FeNi3 (P63/mmc) by r²SCAN => average volume per atom 10.8 Å³ per atom; vs measured: FeNi3 (Pm-3m): volume = 11.14 Å³/atom (diffraction)
Y2TeSe (R-3m) by r²SCAN+rVV10 => incompressibility 75 GPa
GaPO$_4$ (No. 82) by r²SCAN+rVV10 => heat of formation -2.33 eV atom⁻¹; vs measured: GaPO4 (trigonal, P3121): formation enthalpy = -1413 kJ/mol
Si$_2$ON$_2$ (100) (No. 36) by r²SCAN => surface energy 2.72 J/m^2